Simulation summary

tetradymite-type Sb2Te2Se
functional: HSE
calculated smallest direct gap: 0.21 eV
calculated energy gap including spin-orbit interaction: 0.15 eV
experiment: band gap = 0.34 eV (296 K, optical transmission)

Ba11SrLu23AgO48 (space group Pm, no. 6)
functional: r²SCAN
ρ_calc: 8.62 g/cc
E_hull (compound itself excluded from the hull): 58 meV per atom
cohesive energy (E_coh): 6.55 eV per atom

PbCd2S3 (space group Pmn2_1, no. 31)
functional: HSE
calculated E_gap: 2.58 eV

(112)-oriented VAs2 surface (space group I4/mcm, no. 140)
functional: r²SCAN
work function: 4.69 eV

Bi2Ge3O9 (space group P6_3/m, no. 176)
functional: r2SCAN+rVV10
net magnetic moment μ: 0.00 μB/atom

alpha-SrAl2O4
functional: HSE
calculated smallest direct gap: 6.10 eV
experiment: optical gap = 6.5 eV (onset of fundamental absorption in VUV spectra)

(001)-oriented NaCuReCl6 surface (space group P2_1, no. 4), slab: large
functional: the study of adsorption in HSE06 (starting from r2SCAN+rVV10's structures)
adsorption energy E_ads of CO calculated with the HSE06 hybrid functional: -0.69 eV

Zr9C6As4 (space group R-3m, no. 166)
functional: r²SCAN
average volume per atom: 15.5 A^3/atom

LiMg2Al2PTe4 (space group P2_1, no. 4)
functional: r²SCAN
E_f: -0.87 eV per atom

Pb2Sc4N3 (space group P-3m1)
functional: r²SCAN
E_f: -1.48 eV per atom

Ba3Cu3Sc3InO12 (space group I222, no. 23)
functional: r2SCAN+U
remark: the magnetic order is undecided
net magnetic moment μ: 0.14 μB/atom

Ca4Cr3VO16 (space group C222, no. 21)
functional: r2SCAN+U
ρ_calc: 3.13 g/cc
E_hull (compound itself excluded from the hull): 57 meV per atom
N(E_F): 0.10 per eV per atom

Pd2GaGe (space group P21/m), (11-1) surface
functional: r²SCAN
surface energy γ: 1.23 J m-2

BaSrGaSbO6 (space group F-43m)
functional: r2SCAN+rVV10
average volume per atom: 12.5 A^3/atom

(001)-oriented Ti3WGe4Sb4 surface (space group P4/nmm, no. 129)
functional: r²SCAN
surface energy γ: 0.74 J m-2

Ba4La2Fe3GaO12F2 (space group Pmma, no. 51), transition: Néel
functional: r2SCAN+U fit to orders, Monte Carlo
Néel point from a spin-model fit to magnetic orders: 269 K